crystal  space group  case  functional  volume [Å^3/atom]  observed
Hf2ZrC3  Cmmm  -  PBE  12.7  -
cubic perovskite SrZrO3  -  at 5 GPa  SevenNet-l3i5 (machine-learned potential)  14.3  SrZrO3 (Pnma) at ambient pressure: volume = 13.79 Å³/atom (diffraction)
Ag2CeAs2  P-3m1  -1.5% biaxial strain in the (10-10) plane  PET-OMat-S+D3(BJ) (machine-learned potential)  20.9  -
ordered Ga2Sb0.5P2As0.5  R3m  -  PBEsol  22.3  -
ordered TlGaSe0.5Te1.5  Cmmm  -  PBE  31.3  -
rock salt GeS  -  -  LDA  18.5  GeS (Pnma): volume = 20.48 Å³/atom (diffraction)
PtNiTe2  R3m  +1.5% biaxial strain in the (0001) plane  PBE+D3(BJ)  20.8  -
Cd3Mg3SeTe5  Cm  -  PET-OMat-S (machine-learned potential)  34.0  -
RbGe2AsBr2  P-6m2  -  PBEsol  27.2  -
Hf2Pd  I4/mmm  -  PBE  19.5  volume = 19.48 Å³/atom (diffraction)
NiIr  Fd-3m  -  MACE-MPA-0 (machine-learned potential)  13.0  -
corundum-type Mg4Ta2O9  P-3c1  +1.5% biaxial strain in the (11-20) plane  PBEsol  11.0  unstrained Mg4Ta2O9 (P-3c1): volume = 10.82 Å³/atom (diffraction)